Computed values

Q: What does N12 give for lithium metathiogermanate (Li₂GeS₃) (space group Imm2)?
A: The median energy of the optical transitions is 6.590 eV.

Task: estimate the HISS result for the Sr_Ba defect in BaZnGa (space group P6₃/mmc) (substituted fraction x = 1/8).
Answer: density of states within about 0.4 eV of the Fermi level 0.689 states/eV per atom

Task: estimate the SCAN result for ZrPd2Si2 (space group I4/mmm).
Answer: density of states within about 0.4 eV of the Fermi level 0.485 states/eV per atom

Task: estimate the MACE-MPA-0 (machine-learned potential) result for the (100) facet of EuRh₂Ge₂ (space group I4/mmm) (4.1 Å thick layer).
Answer: surface energy 1.22 J/m²

Q: What does PBEsol give for Hg substituting for Tl in Tl3CO3F (space group P63/m) (1 in 12)?
A: The calculated widest gap near the Fermi level is 1.496 eV and the calculated gap between filled and empty levels is 0.000 eV.

Q: What does N12 give for a slab model of the (101̄0) surface of Zr₆Ga₂Al (around 13 Å in thickness, indices relative to the ordered structure's axes)?
A: The work function is 3.39 eV.

Task: estimate the r²SCAN result for the B_C defect (site 1 of 3) in ZrTi₅C₆ (space group P3̄m1) (substituted fraction x = 1/24).
Answer: substitution energy 1.42 eV

Task: estimate the HSE03 result for In₃GaP₂Sb₂ (space group Pm).
Answer: density of states within about 0.4 eV of the Fermi level 0.064 states/eV per atom

Q: What does PBEsol give for the N_O defect (4-fold site) in orthorhombic perovskite sodium uranate(V) (substituted fraction x = 1/24)?
A: The lattice constant a is 5.886 Å, the lattice constant b is 8.233 Å, the lattice constant c is 5.764 Å, the mean distance from the doped site to its 4 nearest neighbours is 2.320 Å and the change in volume per atom is -0.223 %.

Task: estimate the HSE06 result for NbWMo₂ (space group P4/mmm).
Answer: density of states within about 0.4 eV of the Fermi level 0.395 states/eV per atom

Task: estimate the LDA result for AgBSe₂ (space group P1̄).
Answer: mean electron mass 0.29 electron masses

Task: estimate the PBEsol result for the (001) facet of CrIr₂ (space group Cmcm) (6.4 Å thick layer).
Answer: surface energy 2.89 J/m²

Task: estimate the LDA result for the Ir_Au× defect in ScIrAu₂ (space group P4/mmm) (32-atom supercell, referenced to the pure elements) (remark: doubtful: it includes the strain energy of another functional's geometry).
Answer: defect formation energy 0.17 eV

Q: What does r²SCAN give for the (11-20) surface of PbSnTe2 (space group R-3m) (11.2 Å film)?
A: The surface energy is 0.37 J/m².

Task: estimate the r²SCAN result for the Cl_S defect (next to 1 Hf and 2 V) in a sheet of Hf₂VS₄Te₂ (substituted fraction x = 1/12) (remark: doubtful).
Answer: work function 5.59 eV

Q: What does MS-PBEl give for Ti₂PtS₄Se₂ (space group Cm)?
A: The calculated band gap is 0.52 eV.

Task: estimate the HSE12s result for the Ir_Co defect in TaCo₂Al (space group Fm3̄m) (substituted fraction x = 1/16).
Answer: density of states within about 0.4 eV of the Fermi level 0.281 states/eV per atom, spin polarisation near the Fermi level -17.10 %, net spin moment of the cell 19.81 μB and largest spin moment on one atom 1.792 μB

Q: What does HSE06 give for the (100) facet of BaPt₂Zn₄ (space group P4₂/mnm) (3.9 Å thick layer) (remark: doubtful: it includes the strain energy of another functional's geometry)?
A: The surface energy is 1.09 J/m².

Task: estimate the rev-vdW-DF2 result for TaSn₂Pt₂Se₁₀ (space group P3̄m1).
Answer: density of states within about 0.4 eV of the Fermi level 0.235 states/eV per atom

Q: What does r2SCAN+D3(BJ) give for Hf substituting for Ca in CaV2O5 (space group P21/m) (1 in 4)?
A: The substitution energy is 0.75 eV.

Task: estimate the HSE06 result for Cu₃AgBi₂O₆ (space group P2₁/c) (remark: doubtful: the cell and its end members may not have kept one structure).
Answer: energy of mixing from Ag2BiO3 and Cu2BiO3 in the Pc structure 13.68 meV/atom

Task: estimate the LAK result for the (110) facet of Tl₂ZrBr₆ (space group C2/m) (11.9 Å thick layer) (remark: doubtful: it includes the strain energy of another functional's geometry).
Answer: surface energy 0.09 J/m²

Task: estimate the PBEsol+D3(BJ) result for the V_I× defect in K₂TeBr₄I₂ (space group C2/m) (supercell size: 36 atoms).
Answer: net spin moment of the cell 1 μB and largest spin moment on one atom 0.466 μB

Task: estimate the BEEF-vdW result for the (001) surface of Co2Cu2Al (space group I4/mmm) (7.1 Å film).
Answer: net moment 0.31 μB per atom

Task: estimate the r2SCAN+D4 result for the (100) facet of Cd₂OSe (space group Pnma) (12.0 Å thick layer).
Answer: ionization potential 5.11 eV

Task: estimate the PET-OMat-S+D3(BJ) (machine-learned potential) result for InGaAs₂ (space group Cmmm).
Answer: energy of mixing from InAs and GaAs in the P42/mnm structure 10.90 meV/atom

Q: What does HSE06 give for the Si_Ge defect (site 2 of 2) in SnGe₃Se₈ (space group C2) (x_Si = 16.7%)?
A: The calculated widest gap near the Fermi level is 2.572 eV and the calculated gap between filled and empty levels is 2.572 eV.

Q: What does HSE06 give for a neutral Te-on-Au antisite in BaLaAuTe3 (space group Cmcm) (36-atom cell)?
A: The calculated widest gap near the Fermi level is 1.481 eV and the calculated gap between filled and empty levels is 0.000 eV.

Task: estimate the optB88-vdW result for Ti₄RhAg (space group P4/mmm) (remark: doubtful: it includes the strain energy of another functional's geometry).
Answer: energy of formation -0.35 eV per atom

Q: What does r2SCAN+rVV10 give for the (101̄1) facet of ilmenite-type sodium manganese trichloride (10.8 Å thick layer)?
A: The ionization potential is 5.80 eV.

Experiment gives CoPt (P4/mmm) a formation enthalpy of -25 kJ/mol (thermochemical compilation).
Q: What does MACE-MPA-0 (machine-learned potential) give for CoPt (space group P4/nmm)?
A: The energy of formation is -0.05 eV per atom.

Task: estimate the r²SCAN result for Mn₃Rh (space group Pm3̄m).
Answer: density of states within about 0.2 eV of the Fermi level 1.353 states/eV per atom and mean Fermi velocity 3.355 10⁵ m/s